| compound | space group | system | functional | result | observed |
|---|---|---|---|---|---|
| TiPtSi2 | Pmn2_1 | -1% biaxial strain in the (100) plane | PBE | mean atomic volume 14.5 Å^3/atom | - |
| Sc2BiFeO6 | R3 | +4.5% biaxial strain in the (11-20) plane, other dimensions held | PBEsol | largest atomic spin magnetic moment 3.915 μB; strain energy Es 41.23 meV per atom; mean in-plane stress σ∥ (positive = tensile) 11.01 GPa | - |
| Mg2CdCaS4 | Cm | - | PBEsol | total (electronic + ionic) dielectric constant 7.4 | - |
| Hf2SnSiO8 | I-4m2 | -1% biaxial strain in the (100) plane | PBE | lattice parameter c 6.353 angstrom; density 7.274 g/cm3; average nearest-neighbor distance 1.842 angstrom; minimum distance from Hf to its nearest neighbors 2.051 angstrom; longest center-to-vertex distance in the Hf coordination polyhedron 2.221 angstrom; relative change in the (100) interplanar spacing 0.747 % | - |
| K3Cr2O2F7 | C2/c | - | PBE+U | lattice constant a 5.912 angstrom; unit-cell parameter b 10.21 angstrom; lattice parameter c 14.64 angstrom; lattice parameter β (conventional cell) 90.70 ° | - |
| L10 NiFe | P4/mmm | - | PBEsol | magnetization M 1.62 μ_B/atom | Fe0.5Ni0.5 (alloy, Fm-3m): saturation moment per atom 1.56 μB (single crystal, 300 K, disordered, volume magnetization) |
| NbWMo2S8 | P3m1 | +0.75% biaxial strain in the (0001) plane | LDA | calculated energy band gap 0.00 eV | - |
| Al2NP | R3m | - | rVV10 | mean atomic volume 15.5 Å^3/atom | - |
| CaAl2 | I4/mmm | - | MS2 | mean atomic volume 22.2 Å^3/atom | CaAl2 (Fd-3m): volume 21.49 Å³/atom (diffraction) |
| L11 NiCu | - | at 2 GPa | MEAM (force field) | mean atomic volume 11.2 Å^3/atom | - |
| WSTe | - | atomically thin sheet | PBE | calculated energy band gap 0.27 eV | - |
| bromine trifluoride | Cmc2_1 | +0.5% biaxial strain in the (001) plane | r2SCAN+D3(BJ) | calculated energy band gap 2.50 eV | - |